Computed values

Q: What does vdW-DF2 give for PrNi5 (P6/mmm) (remark: 4f moments left out)?
A: The spin moment of nickel is 0.37 μB.

Task: estimate the r2SCAN result for O'3-NaNiO2 (C2/m).
Answer: spin moment of nickel 0.84 μB
When it is measured, the ordered moment is 1 μB (monoclinic Jahn-Teller distorted layered structure, powder, for Ni, neutron diffraction).

Q: What does PBEsol give for olivine-type lithium nickel phosphate?
A: The spin moment of nickel is 1.52 μB.
When it is measured, the ordered moment is 2.2 μB (olivine, for Ni).

Q: What does MS2 give for nickel phosphorus trisulfide (C2/m)?
A: The spin moment of nickel is 1.45 μB.
When NiPS3 (C2/m) is measured, the ordered moment is 1.05 μB (for Ni, by neutron diffraction).

Task: estimate the r2SCAN0 result for nickel orthoborate kotoite.
Answer: spin moment of nickel 1.76 μB

Q: What does HSEsol give for Heusler Ni2MnSn?
A: The spin moment of nickel is 0.27 μB and the spin moment of manganese is 4.09 μB.

Q: What does optB88-vdW give for La4310 (Cmce)?
A: The spin moment of nickel is 0.56 μB.

Q: What does r2SCAN-L give for Ni2VGa (Fm-3m)?
A: The spin moment of nickel is 0.00 μB and the spin moment of vanadium is 0.00 μB.

Task: estimate the r2SCAN result for Ni2P (P-62m).
Answer: spin moment of nickel 0.00 μB

Task: estimate the r2SCAN result for ilmenite NiTiO3 (R-3).
Answer: spin moment of nickel 1.63 μB
As measured, it has an ordered moment of 2.25 μB (ilmenite, for Ni).

Q: What does MS2 give for Heusler Ni2HfAl (Fm-3m)?
A: The spin moment of nickel is 0.00 μB.

Q: What does vdW-DF3-opt2 give for L21 Ni2ZrAl?
A: The spin moment of nickel is 0.00 μB.

Task: estimate the BEEF-vdW result for heazlewoodite (nickel subsulfide).
Answer: spin moment of nickel 0.00 μB

Task: estimate the r2SCAN+U result for NiWO4 (P2/c).
Answer: spin moment of nickel 1.71 μB
Experimentally, it has an ordered moment of 2.25 μB (for Ni, by neutron diffraction, on a single crystal).

Q: What does r2SCAN+D4 give for spinel nickel chromite (Fd-3m)?
A: The spin moment of nickel is 1.57 μB and the spin moment of chromium is 2.37 μB.
In the lab, NiCr2O4 (Fddd) shows an ordered moment of 1.83 μB (for Ni, 2 K, neutron powder diffraction) and an ordered moment of 1.49 μB (for Cr, 2 K, neutron powder diffraction).

Q: What does vdW-DF-cx give for columbite-type nickel niobate?
A: The spin moment of nickel is 1.50 μB.

Task: estimate the r2SCAN result for L21 Ni2MnGa.
Answer: spin moment of nickel 0.57 μB and spin moment of manganese 3.66 μB
Experimentally, Ni2MnGa (Fm-3m) has an ordered moment of 0.24 μB (L2_1, for Ni, extrapolated to 0 K, polarised neutron scattering) and an ordered moment of 2.74 μB (L2_1, for Mn, extrapolated to 0 K by fit, polarised neutron scattering).

Task: estimate the r2SCAN+D4 result for cubic perovskite potassium nickel trifluoride.
Answer: spin moment of nickel 1.68 μB
Measurements on it find an ordered moment of 1.9 μB (perovskite, for Ni, neutron diffraction).

Q: What does r2SCAN+D3 give for monoclinic TaNi3?
A: The spin moment of nickel is 0.00 μB.

Task: estimate the PBE+D3 result for Nd3Ni13B2 (P6/mmm) (remark: 4f moments left out).
Answer: spin moment of nickel 0.28 μB

Task: estimate the BEEF-vdW result for nickel orthotellurate (R3).
Answer: spin moment of nickel 1.53 μB
As measured, it has an ordered moment of 2.03 μB (for Ni, neutron powder diffraction).

Q: What does revPBE give for nickel tantalate (P4_2/mnm)?
A: The spin moment of nickel is 1.57 μB.
As measured, it has an ordered moment of 1.93 μB (tri-rutile, for Ni, 2 K, neutron powder diffraction).

Task: estimate the PBE0 result for CdCl2-type nickel iodide.
Answer: spin moment of nickel 1.55 μB
Experimentally, NiI2 (R-3m) has an ordered moment of 1.6 μB (for Ni, at 4.2 K).

Task: estimate the BEEF-vdW result for double perovskite barium nickel tungstate.
Answer: spin moment of nickel 1.59 μB
In experiments on it, the ordered moment is 2.3 μB (perovskite, for Ni, neutron diffraction).